Calculated properties

Calculations on spinel ZnGa2O4 (Fd-3m) with r2SCAN yield a G of 87 GPa and a tensile modulus of 228 GPa. As measured, ZnGa2O4 (Fd-3m) has a Young's modulus of 227 GPa (polycrystal). With HSE06 with spin-orbit coupling, we obtain for SnSb2Te4 (R-3m) a signed inversion gap at the HSE06 level (positive if normal, negative if inverted) of -0.19 eV, a bandgap calculated using HSE06 with SOC of 0.16 eV and a HSE06 topological band gap of 0.16 eV. With the Boltzmann equation for a metal (r2SCAN, scaled by Ziman's formula, with PBEsol's spin-orbit correction), we obtain for Hf2Cd (I4/mmm) a Ziman resistivity ρe-ph at T = 77 K (r²SCAN plus SOC correction, if any) of 7.68 μΩ-cm. Calculations on Ca7Tl2AlO2 (Amm2) with r2SCAN yield an Ep,mid/Ep,max of the three principal plasma energies of 0.97, an integrated solar absorptance A_sol of an optically flat surface of 57 %, a Q_LSP (−ε′/ε″) at 1550 nm of 0.00, a power reflection coefficient at 1550 nm of 34 % and a polarization contrast in reflectance at 1550 nm of 9 points. With r2SCAN, we obtain for VSBr (I-4m2) (remark: the magnetic order is undecided) a magnetic moment per atom of 0.00 μ_B/atom. Calculations on the (111) surface plane of Ir6Al2B (Fm-3m) with r2SCAN yield a specific surface energy of 2.37 J/m2. Calculations on InGaO2 (R-3m) with r2SCANh yield a theoretical density of 7.20 g cm⁻³ and an energy relative to the most stable decomposition products of 53 meV per atom. Calculations on monoclinic double perovskite Sr2YNbO6 with r2SCAN yield a lattice contribution to the thermal conductivity at 300 K, maximized over direction (Boltzmann equation, r2SCAN functional) of 3.03 W/mK. Calculations on HgCdS2 (P3m1) with r2SCAN yield a phononic thermal conductivity κph parallel to the crystallographic a axis at 300 K from the BTE at the r2SCAN level of 2.03 W/mK, a b-axis κl at T = 300 K obtained by solving the BTE with the r²SCAN functional of 2.03 W/mK, a r2SCAN BTE lattice thermal conductivity along c at 300 K of 1.34 W/mK, a phonon mean free path at 50% cumulative lattice thermal conductivity at 300 K (BTE, r2SCAN) of 11.6 nm, a r2SCAN-BTE orientationally averaged lattice thermal conductivity at 300 K in the isotopically pure limit of 1.82 W/mK and a four-phonon scattering fraction for heat-carrying modes at 300 K from the Boltzmann transport equation with r2SCAN of 38.0 %. With r2SCAN+U, we obtain for the (110) surface plane of chalcopyrite BeGeN2 a specific surface energy of 2.32 J/m2. With phonons alone in r2SCAN, at 300 K, we obtain for Er6BeS5 (C2/m) an electronic mean free path ℓ at T = 300 K calculated with r²SCAN of 8.5 nm. Calculations on the (211) surface plane of scheelite-type YVO4 with r2SCAN+rVV10 yield a specific surface energy of 1.25 J/m2.